| formula | symmetry | system | method | remark | mean atomic volume [Å3/atom] | experiment |
|---|---|---|---|---|---|---|
| W4S3Se4Te | Cm, no. 8 | +1.6% axial strain in the [010] direction | PET-OMAD-S+D3(BJ) (machine-learned potential) | - | 18.8 | - |
| MoTa2 | P-3m1, no. 164 | - | PET-OMat-S (machine-learned potential) | - | 17.4 | - |
| Ruddlesden-Popper Sr3Fe2O6 | - | biaxially strained by -1.2% in the (110) plane | PBE | - | 13.7 | - |
| CoNi2Si6 | Immm, no. 71 | biaxially strained by -1.5% in the (001) plane | GFN1-xTB (tight binding) | - | 14.2 | - |
| Si2CGe | P3m1, no. 156 | under 6 GPa | PBEsol | - | 14.2 | - |
| GaAlPAs | R3m | -0.5% biaxial strain in the (11-20) plane | GFN1-xTB (tight binding) | - | 22.1 | - |
| MnZnO2 | P3m1, no. 156 | +1.6% axial strain in the [1-100] direction | PBEsol | not the ground state | 12.6 | - |
| Sn2ZnF6 | Immm, no. 71 | - | rev-vdW-DF2 | - | 15.0 | - |
| Cs2HgSe | Pm-3m | - | PBE | - | 45.7 | - |
| InAl2Sb3 | P3m1, no. 156 | under 4.5 GPa | r2SCAN | - | 29.1 | - |
| ScGa2AlO6 | R3, no. 146 | biaxially strained by -3% in the (0001) plane | PBE | - | 9.8 | - |
| Nb4CN3 | Pmm2, no. 25 | - | PBE | - | 11.1 | - |
| Hf3C2 | P63/mmc | - | PBEsol | - | 14.9 | - |
| BaSrPt2As2 | P-3m1, no. 164 | -3% axial strain in the [11-20] direction | PET-OMAD-S (machine-learned potential) | - | 24.2 | - |
| InGa2AlO6 | Cm | - | PBEsol | - | 11.1 | - |
| CdHgS2 | P3m1, no. 156 | biaxially strained by -0.75% in the (0001) plane | LDA | - | 24.5 | - |
| NbV6Ru6B8 | P6/m, no. 175 | - | PBE | - | 10.6 | - |
| IrAgCuAl9 | P4mm | +1.5% biaxial strain in the (001) plane | PBE | - | 15.8 | - |
| Zn3Hg3S3TeSe2 | P31m, no. 157 | - | PET-OMAD-S (machine-learned potential) | - | 24.6 | - |
| Sc4InGaN6 | Cm, no. 8 | - | PET-OMAD-S (machine-learned potential) | - | 11.1 | - |
| cassiterite (tin dioxide) | - | biaxially strained by +2.4% in the (001) plane | LAK | - | 12.6 | unstrained SnO2 (P42/mnm): volume = 11.97 Å³/atom (diffraction) |
| GaSc4Al2N7 | I4mm, no. 107 | biaxially strained by +1.5% in the (110) plane | PBE | - | 10.8 | - |
| Ba3Al2TiO8 | Cm, no. 8 | biaxially strained by -0.5% in the (001) plane | PBEsol | - | 14.6 | - |
| rock-salt BaSe | Fm-3m | at 1 GPa | PW91 | - | 36.0 | BaSe (Fm-3m) at ambient pressure: volume = 35.94 Å³/atom (diffraction) |
| Zr2NO | R-3m, no. 166 | under 10 GPa | SevenNet-l3i5 (machine-learned potential) | - | 11.8 | - |
| cubic diamond (carbon) | - | biaxially strained by +1.2% in the (001) plane | PBEsol | - | 5.7 | unstrained C (Fd-3m): volume = 5.67 Å³/atom (diffraction) |
| wurtzite GaSb | P63mc | - | PBE | - | 29.9 | - |
| InScN2 | P3m1, no. 156 | - | LAK | - | 15.5 | - |
| Sr2In3As3 | P4mm, no. 99 | - | PBEsol | - | 25.6 | - |
| Sn2AlBiO6 | Fm-3m, no. 225 | - | PBEsol | - | 12.5 | - |
| rock-salt titanium nitride | - | - | MS2 | - | 9.5 | volume = 9.49 Å³/atom (diffraction) |
| ScMnNi4In2 | R-3m, no. 166 | biaxially strained by -1.5% in the (0001) plane | PBE | - | 14.4 | - |